{"compound": "monoclinic ordered W0.5Mo0.5GeSi", "space_group": "Cm, No. 8", "method": "SevenNet-0 (machine-learned potential)", "mean atomic volume [A^3/atom]": 15}
{"compound": "trigonal Cu2SrSe2", "space_group": "P-3m1, No. 164", "method": "GAM", "mean atomic volume [A^3/atom]": 23}
{"compound": "monoclinic ordered Mg0.5Zn0.5Se0.75S0.25", "space_group": "C2, No. 5", "method": "DFT-PBEsol", "mean atomic volume [A^3/atom]": 23}
{"compound": "HfSnSe4", "space_group": "P-3m1", "system": "1 + 1 superlattice", "method": "optB88-vdW", "mean atomic volume [A^3/atom]": 26}
{"compound": "orthorhombic Al3BP3Sb", "space_group": "Amm2, No. 38", "method": "DFT-HSE06", "mean atomic volume [A^3/atom]": 20}
{"compound": "tetragonal ordered Hf0.2Zr0.8", "space_group": "I4/m, No. 87", "method": "HSEsol", "mean atomic volume [A^3/atom]": 23}
{"compound": "orthorhombic GaLuTe3", "space_group": "Cmc2_1, No. 36", "method": "HSE06+D3(BJ)", "mean atomic volume [A^3/atom]": 31}
{"compound": "cubic Au2LaCa", "space_group": "Fm-3m, No. 225", "method": "DFT-PBEsol", "mean atomic volume [A^3/atom]": 24}
{"compound": "cubic InCu4Sc", "space_group": "F-43m, No. 216", "system": "uniaxial strain ∥ [001]: +0.8%", "method": "DFT-HSE06", "mean atomic volume [A^3/atom]": 15}
{"compound": "orthorhombic Al2Ru", "space_group": "Fddd, No. 70", "system": "(100) biaxial strain, ε = +0.5%", "method": "DFT (LDA)", "mean atomic volume [A^3/atom]": 14}
{"compound": "orthorhombic HgCu2GeSe2Te2", "space_group": "Fmm2, No. 42", "system": "(010) biaxial strain, ε = -0.8%", "method": "DFT-r2SCAN", "mean atomic volume [A^3/atom]": 26}
{"compound": "L12-ordered CuAu3", "system": "(110) biaxial strain, ε = +1%", "method": "DFT-PBEsol", "mean atomic volume [A^3/atom]": 16, "measured": "unstrained CuAu3 (Pm-3m): volume = 15.76 Å³/atom (diffraction)"}
{"compound": "SnSi3", "space_group": "P3m1", "system": "at 2 GPa", "method": "SCAN", "mean atomic volume [A^3/atom]": 23}
{"compound": "VInF3", "space_group": "Pm-3m", "system": "-3% biaxial strain in the (111) plane", "method": "DFT-r2SCAN", "mean atomic volume [A^3/atom]": 14}
{"compound": "rhombohedral Sn4CuPd2", "space_group": "R-3m, No. 166", "system": "under 4 GPa pressure", "method": "HISS", "mean atomic volume [A^3/atom]": 20}
{"compound": "Li3LuAs2", "space_group": "P-3m1", "method": "DFT (LDA)", "mean atomic volume [A^3/atom]": 16}
{"compound": "rhombohedral Ga2In5Sb3As4", "space_group": "R3m, No. 160", "method": "DFT-PBEsol", "mean atomic volume [A^3/atom]": 29}
{"compound": "tetragonal Cu3AsS4", "space_group": "I-42m, No. 121", "system": "uniaxial strain ∥ [100]: +3%", "method": "DFT-HSE06", "mean atomic volume [A^3/atom]": 19, "measured": "unstrained Cu3AsS4 (Pmn21): volume = 18.37 Å³/atom (diffraction)"}
{"compound": "rhombohedral GaAl3InCuO8", "space_group": "R3m, No. 160", "system": "(0001) biaxial strain, ε = -1%", "method": "PET-MAD-S 1.6 (machine-learned potential)", "mean atomic volume [A^3/atom]": 10}
{"compound": "rhombohedral ordered Mg0.4Zn0.6S0.2Se0.8", "space_group": "R3m, No. 160", "system": "(10-10) biaxial strain, ε = +0.8%", "method": "r²SCAN+D3(BJ)", "mean atomic volume [A^3/atom]": 23}
{"compound": "tetragonal NiIrW2", "space_group": "P4/mmm, No. 123", "method": "DFT-r2SCAN", "mean atomic volume [A^3/atom]": 14}
{"compound": "orthorhombic RuNbTaN3", "space_group": "Amm2, No. 38", "method": "DFT-r2SCAN", "mean atomic volume [A^3/atom]": 11}
{"compound": "rhombohedral RaNa4P2", "space_group": "R-3m, No. 166", "method": "DFT-PBEsol", "mean atomic volume [A^3/atom]": 26}
{"compound": "trigonal NbZnF6", "space_group": "P312, No. 149", "system": "(0001) biaxial strain, ε = +2.4%", "method": "DFT-r2SCAN", "mean atomic volume [A^3/atom]": 13}